{"compound": "CaAg3Ga2", "space_group": "Cmmm, No. 65", "system": "ε_biax = +2% in the (001) plane", "method": "r²SCAN", "remark": "without LO-TO splitting", "maximum zone-center phonon frequency (no LO-TO splitting) [cm-1]": 205}
{"compound": "In4LaCd", "space_group": "P4/mmm", "method": "HSE06", "remark": "without LO-TO splitting", "maximum zone-center phonon frequency (no LO-TO splitting) [cm-1]": 126}
{"compound": "InGa3P3Sb", "space_group": "P3m1, No. 156", "system": "at 3 GPa", "method": "PBEsol+D3(BJ)", "remark": "without LO-TO splitting", "maximum zone-center phonon frequency (no LO-TO splitting) [cm-1]": 398}
{"compound": "W3Te", "space_group": "Pm-3n, No. 223", "method": "SevenNet-l3i5 (machine-learned potential)", "remark": "without LO-TO splitting", "maximum zone-center phonon frequency (no LO-TO splitting) [cm-1]": 217}
{"compound": "NaHI2", "space_group": "I4/mcm, No. 140", "method": "r²SCAN", "remark": "without LO-TO splitting", "maximum zone-center phonon frequency (no LO-TO splitting) [cm-1]": 756}
{"compound": "B3N2P", "space_group": "I-4m2", "system": "+0.75% biaxial strain in the (110) plane", "method": "r²SCAN", "remark": "without LO-TO splitting", "maximum zone-center phonon frequency (no LO-TO splitting) [cm-1]": 1039}
{"compound": "BaAuZnGa2", "space_group": "I-4m2, No. 119", "method": "PET-MAD-S 1.6 (machine-learned potential)", "remark": "without LO-TO splitting", "maximum zone-center phonon frequency (no LO-TO splitting) [cm-1]": 163}
{"compound": "ordered In0.5Ga0.5N", "space_group": "R3m, No. 160", "method": "PET-MAD-S 1.6 (machine-learned potential)", "remark": "without LO-TO splitting", "maximum zone-center phonon frequency (no LO-TO splitting) [cm-1]": 702}
{"compound": "Zr2CoSi2", "space_group": "C2/m, No. 12", "system": "uniaxially strained by -2% along [100]", "method": "PBEsol", "remark": "without LO-TO splitting", "maximum zone-center phonon frequency (no LO-TO splitting) [cm-1]": 429}
{"compound": "LuScS2BrCl", "space_group": "Pmm2, No. 25", "method": "SevenNet-l3i5+D3(BJ) (machine-learned potential)", "remark": "without LO-TO splitting", "maximum zone-center phonon frequency (no LO-TO splitting) [cm-1]": 323}
{"compound": "RhCu7", "space_group": "Fm-3m, No. 225", "method": "r²SCAN", "remark": "without LO-TO splitting", "maximum zone-center phonon frequency (no LO-TO splitting) [cm-1]": 278}
{"compound": "MoN2F4", "space_group": "P-1, No. 2", "system": "uniaxially strained by +1.6% along [100]", "method": "r²SCAN+rVV10", "remark": "without LO-TO splitting", "maximum zone-center phonon frequency (no LO-TO splitting) [cm-1]": 2417}
{"compound": "Pb4CdSTe4", "space_group": "R-3m, No. 166", "method": "r²SCAN", "remark": "without LO-TO splitting", "maximum zone-center phonon frequency (no LO-TO splitting) [cm-1]": 188}
{"compound": "Cd3Zn2STe4", "space_group": "Cm, No. 8", "system": "ε_biax = -3.6% in the (010) plane", "method": "HSE06", "remark": "without LO-TO splitting", "maximum zone-center phonon frequency (no LO-TO splitting) [cm-1]": 303}
{"compound": "ZrOSe", "space_group": "P4/nmm, No. 129", "method": "r²SCAN", "remark": "without LO-TO splitting", "maximum zone-center phonon frequency (no LO-TO splitting) [cm-1]": 533}
{"compound": "AuI", "space_group": "Cmme", "method": "optB88-vdW", "remark": "without LO-TO splitting", "maximum zone-center phonon frequency (no LO-TO splitting) [cm-1]": 189}
{"compound": "RbBeSb", "space_group": "P-6m2", "method": "HSE06", "remark": "without LO-TO splitting", "maximum zone-center phonon frequency (no LO-TO splitting) [cm-1]": 499}
{"compound": "Mo3S5Te", "space_group": "P31m", "method": "r²SCAN+rVV10", "remark": "without LO-TO splitting", "maximum zone-center phonon frequency (no LO-TO splitting) [cm-1]": 420}
{"compound": "beta-indium monoselenide", "space_group": "P63/mmc, No. 194", "system": "uniaxially strained by +1% along [11-20]", "method": "PET-OMAD-S+D3(BJ) (machine-learned potential)", "remark": "without LO-TO splitting", "maximum zone-center phonon frequency (no LO-TO splitting) [cm-1]": 228, "lab value": "unstrained InSe (P63/mmc): highest zone-centre phonon 227 cm⁻¹ (micro-Raman at room temperature)"}
{"compound": "AuMgCu2", "space_group": "P4/mmm, No. 123", "method": "PET-OMAD-S (machine-learned potential)", "remark": "without LO-TO splitting", "maximum zone-center phonon frequency (no LO-TO splitting) [cm-1]": 290}
{"compound": "Pb2CdSnTe4", "space_group": "P4mm, No. 99", "system": "-2.4% biaxial strain parallel to (110), zero out-of-plane strain", "method": "PBEsol", "remark": "without LO-TO splitting", "maximum zone-center phonon frequency (no LO-TO splitting) [cm-1]": 135}
{"compound": "Sr2PdH4", "space_group": "I4/mmm, No. 139", "system": "constrained to the Ca2PdH4 lattice", "method": "r²SCAN", "remark": "without LO-TO splitting", "maximum zone-center phonon frequency (no LO-TO splitting) [cm-1]": 1849}
{"compound": "Rb3Tl2InO6", "space_group": "C2/m, No. 12", "method": "MACE-MPA-0 (machine-learned potential)", "remark": "without LO-TO splitting", "maximum zone-center phonon frequency (no LO-TO splitting) [cm-1]": 399}
{"compound": "RbKCd2Sb2", "space_group": "P-3m1, No. 164", "method": "r²SCAN", "remark": "without LO-TO splitting", "maximum zone-center phonon frequency (no LO-TO splitting) [cm-1]": 165}